With HSE06 hybrid DFT, we obtain for rubidium calcium magnesium hydride (Rb₂CaMgH₆) [Fm-3m] a calculated E_gap of 4.44 eV. With r2SCAN+U, we obtain for aluminum vanadium oxide (AlV₂O₄) [I4₁/amd] a maximum local magnetic moment of 1.83 μ_B, a magnetic polarization J of 0.00 T and an absolute DOS spin polarization at EF of 0.0 %. With r2SCAN meta-GGA, we obtain for delta-LiAlO₂ a bulk modulus of 171 GPa. Calculations on lithium manganese fluoride (LiMnF₄) [P2₁/c] with HSE06 hybrid DFT yield a HSE06 band gap of 3.74 eV. Calculations on potassium iron fluoride (K₂Fe₃F₈) [R-3] with r2SCAN+U+rVV10 yield a volume of 15.8 Å3/atom. With r2SCAN+rVV10, we obtain for Rb4S3 [Pmmm] an E_form of -1.07 eV/atom. Calculations on B2 MgAg [Pm-3m] with DFT (PBE) yield an E_form of -0.25 eV/atom. When MgAg (Pm-3m) is measured, the formation enthalpy is -36.9 kJ/mol (273 K, tin solution calorimetry). With r2SCAN meta-GGA, we obtain for chalcopyrite ZnGeP₂ [I-42d] a volume of 19.9 Å3/atom. Measurements on it find a volume of 20.05 Å³/atom (diffraction). With r2SCAN+D4, we obtain for SbNH₃Cl₅ [P1] a volume of 21.8 Å3/atom. Calculations on vanadium bromide (VBr₄) [Cmc2₁] with r2SCAN+U+rVV10 yield an E_form of -0.77 eV/atom. With PBEsol+DMFT at 600 K with a fixed double counting, paramagnetic, we obtain for Ni3O4 [Cmmm] (double counting: fixed, kelvin: 600) a largest persistent on-site moment along one axis in the paramagnetic DMFT solution of 1.8 μ_B and a largest DMFT instantaneous on-site magnetic moment (z component) of 1.84 μ_B. With r2SCAN+rVV10, we obtain for CrMoO(PO4) [C2/c] a maximum local magnetic moment of 2.95 μ_B, a magnetic polarization J of 0.12 T and an energy gain of the FM state over the most stable alternative spin configuration of -292 meV per magnetic atom. With HSE06 hybrid DFT, we obtain for Co₄Fe₅Ge₃O₁₆ [C2] a calculated E_gap of 0.84 eV. Calculations on zinc arsenide (Zn₃As₂) [I-42d] with HSE06 hybrid DFT yield an E_form of -0.20 eV/atom. Experiment gives Zn3As2 (phase not stated) a formation enthalpy of -133.89 kJ/mol (single crystal, 298.15 K). With r2SCAN meta-GGA, we obtain for sodium platinum arsenide (NaPt₄As₂) [Cmmm] a total magnetic moment per atom of 0.00 Bohr magnetons per atom. Calculations on Sc₂MnGa₆ intermetallic [Fm-3m] with DFT (PBE) yield a maximum local magnetic moment of 2.20 μ_B, a magnetic polarization J of 0.16 T, an absolute DOS spin polarization at EF of 2 % and an energy gain of the FM state over the most stable alternative spin configuration of 95 meV per magnetic atom. With r2SCAN+U, we obtain for Mn₂FeOF₅ [P-42₁m] an energy gain of the FM state over the most stable alternative spin configuration of -82 meV per magnetic atom. With r2SCAN meta-GGA, we obtain for thorium uranium oxide (ThUO₄) [I4/mcm] a volume of 14.2 Å3/atom. With r2SCAN+rVV10, we obtain for rubidium niobium bromide (RbNbBr₆) [R-3] an E_form of -1.28 eV/atom. With r2SCAN+U, we obtain for cadmium manganese oxide (CdMn₃O₆) [R3] a crystal density of 5.74 g/cm^3 and an E_hull (compound itself excluded from the hull) of 33 meV per atom. With G₀W₀@r2SCAN, we obtain for MgAlF5 [Immm] (start: r²SCAN) a minimum direct G0W0 band gap (r2SCAN starting point) of 12.29 eV and a G₀W₀/r²SCAN gap difference Eg(direct) − Eg(fundamental) of 0.00 eV. With r2SCAN meta-GGA, we obtain for sodium praseodymium manganese oxide (NaPrMn₂O₆) [Cmmm] (remark: 4f moments left out) a maximum local magnetic moment of 2.37 μ_B, a magnetic polarization J of 0.00 T and an energy gain of the FM state over the most stable alternative spin configuration of -99 meV per magnetic atom. With DFT (PBE), we obtain for V₅Si₃O [P6₃/mcm] a volume of 12.0 Å3/atom. Calculations on Ra₂PbTeO₆ [R-3] (start: r²SCAN) with G₀W₀@r2SCAN yield a minimum direct G0W0 band gap (r2SCAN starting point) of 4.53 eV and a G₀W₀/r²SCAN gap difference Eg(direct) − Eg(fundamental) of 1.18 eV. Calculations on SrVTcB6 [Imm2] with PBEsol, Reuss's bound at 300 K yield a PBEsol Reuss bulk modulus KR at 300 K of 208 GPa. With r2SCAN meta-GGA, we obtain for rubidium sodium praseodymium arsenide (Rb₂NaPrAs₂) [P-4m2] an E_form of -0.90 eV/atom. Calculations on rubidium gadolinium manganese oxide (RbGd₂MnO₅) [P4/mbm] with DFT (PBE) yield a total magnetic moment per atom of 1.11 Bohr magnetons per atom. With r2SCAN meta-GGA, we obtain for ScTi3O6 [R3] an E_form of -3.29 eV/atom. Calculations on BaRh₃PbBi₂ intermetallic [R-3m] with r2SCAN meta-GGA yield a crystal density of 10.23 g/cm^3, an E_hull (compound itself excluded from the hull) of 185 meV per atom, an energy of cohesion of 3.90 eV/atom and a N(EF) of 0.82 per eV per atom. Calculations on sodium cadmium chloride (Na₂CdCl₄) [Cmmm] with r2SCAN+rVV10 yield a crystal density of 2.94 g/cm^3 and an energy of cohesion of 3.10 eV/atom. With r2SCAN+rVV10, we obtain for neodymium tin antimonide (NdSn₄Sb₅) [R-3m] a crystal density of 6.89 g/cm^3, an E_hull (compound itself excluded from the hull) of 80 meV per atom and a N(EF) of 0.25 per eV per atom. With DFT (PBE), we obtain for NaMn3O6 [C2/m] a crystal density of 3.87 g/cm^3, an E_hull (compound itself excluded from the hull) of -4 meV per atom, an energy of cohesion of 4.91 eV/atom and a N(EF) of 0.62 per eV per atom.